NbTa5C6 in No. 164 by PET-OMAD-S (machine-learned potential) -> formation energy -0.68 eV per atom
Cd3AsBi in Cmme by PET-MAD-S 1.6 (machine-learned potential) (remark: without LO-TO splitting) -> highest zone-center phonon 184 cm⁻¹
ordered Sn0.375Si0.625 in No. 15, -3.6% uniaxial strain along [100] by PBE0@PBE -> calculated band gap 1.31 eV
Zn2SnGeN4 in No. 7 by PBE -> volume 12.8 Å³ per atom
GeS2 (germanium disulfide) in No. 122, +3% uniaxial strain along [110] by PBE+D3(BJ) -> calculated band gap 2.56 eV; vs experiment: unstrained GeS2 (amorphous, glass): optical gap = 3.2 eV (approximate)
ordered In0.75Ga0.25N in No. 156 by PBEsol -> lattice constant a 3.448 Å, lattice constant c 11.24 Å, density 6.748 g/cm³, mean distance to the nearest neighbour 2.072 Å
La2ScAlO6 in No. 123, at 2 GPa by PBEsol (remark: doubtful) -> hole mass (harmonic mean over directions) 0.911 m_e
CdZn3Se2Te2 in No. 6, at 1.5 GPa by r2SCAN -> electron effective mass 0.11 electron masses
rock-salt indium nitride in No. 225 by PET-OMAD-S (machine-learned potential) -> shear modulus (Hill average) 99.83 GPa, Young's modulus (Hill average) 251.0 GPa, elastic constant C11 270.7 GPa, elastic constant C12 122.7 GPa, elastic constant C44 122.0 GPa
Ta5NbN6 in No. 8 by PBE -> density of states within about 0.4 eV of the Fermi level 0.117 states/eV per atom
W2TiGeSi5 in No. 107, +3% biaxial strain in the (001) plane, other dimensions held by PBE -> density of states within about 0.2 eV of the Fermi level 0.257 states/eV per atom
GaN (gallium nitride) by GFN1-xTB (tight binding) -> elastic constant C44 42.47 GPa, Poisson's ratio (Hill average) 0.271, Vickers hardness (empirical estimate) 7.990 GPa, longitudinal speed of sound in a polycrystal 5.599 km/s, transverse speed of sound in a polycrystal 3.140 km/s, elastic Debye temperature 443.0 K; vs experiment: C44 = 105 GPa (single crystal, 300 K), Poisson's ratio = 0.23 (wurtzite), nanoindentation hardness = 15.5 GPa (wurtzite, 300 K), longitudinal speed of sound = 8 km/s (wurtzite), transverse speed of sound = 4.444 km/s (single crystal, average of measured single-crystal elastic constants), Debye temperature = 653 K (single crystal, from elastic constants, average of measured single-crystal elastic constants)